Computed values

With r²SCAN, we obtain for ordered In$_{0.5}$Ga$_{0.25}$Al$_{0.25}$Sb in Pmm2 (uniaxial strain ε = +1.5% along [010]) a volume per atom of 32 Å3/atom.

Calculations on the magnesium rhenium boride Mg$_2$ReB$_6$ in P6/mmm with PBEsol yield a volume per atom of 9 Å3/atom.

With PBE, we obtain for the sodium oxide NaO in P$\bar{6}$2m (remark: doubtful: the cell isn't fully relaxed) a volume per atom of 13 Å3/atom. In the lab, NaO (P-62m) shows a volume of 12.40 Å³/atom (diffraction).

Calculations on the titanium molybdenum silicide Ti$_3$Mo$_3$Si$_4$ in Amm2 with PET-MAD-S 1.6 (machine-learned potential) yield a volume per atom of 15 Å3/atom.